DFT results

* Li2CuBi (#225): GGA-PBEsol near-Fermi-level density of states (DOS, window half-width ≈ 0.2 eV) 0.336 states/eV per atom, mean carrier speed at the Fermi energy 7.417 10⁵ m/s
* Pt3Pd3GeSi2 (#189): LAK near-Fermi-level density of states (DOS, window half-width ≈ 0.2 eV) 0.180 states/eV per atom
* B2 W0.5Mo0.5: WC near-Fermi-level density of states (DOS, window half-width ≈ 0.2 eV) 0.516 states/eV per atom
* Hg2CrO4 (#139): WC near-Fermi-level density of states (DOS, window half-width ≈ 0.2 eV) 0.308 states/eV per atom, degree of spin polarisation around E_F 20.78 %, maximum local spin moment 0.998 Bohr magnetons
* β-FeB, -0.8% biaxial strain parallel to (001): BLYP near-Fermi-level density of states (DOS, window half-width ≈ 0.2 eV) 0.807 states/eV per atom, degree of spin polarisation around E_F -76.04 %, maximum local spin moment 1.171 Bohr magnetons; vs lab value: unstrained FeB (Pnma): ordered moment = 1.1 μB (for Fe, 4 K, magnetisation)
* FePtNi6 (#123), +1% (110) biaxial strain, out-of-plane dimension fixed: GGA-PBEsol near-Fermi-level density of states (DOS, window half-width ≈ 0.2 eV) 1.266 states/eV per atom, degree of spin polarisation around E_F -63.42 %, maximum local spin moment 2.836 Bohr magnetons, ΔE vs. the undeformed cell 3.425 meV/atom, direction-averaged in-plane stress σ_ip (positive for tension) 5.166 GPa
* HfMoN2 (#164), +1.6% (11-20) biaxial strain, out-of-plane dimension fixed: GGA-PBEsol near-Fermi-level density of states (DOS, window half-width ≈ 0.2 eV) 0.290 states/eV per atom, mean carrier speed at the Fermi energy 3.640 10⁵ m/s
* simple cubic Ge (#221): PW91 near-Fermi-level density of states (DOS, window half-width ≈ 0.2 eV) 0.488 states/eV per atom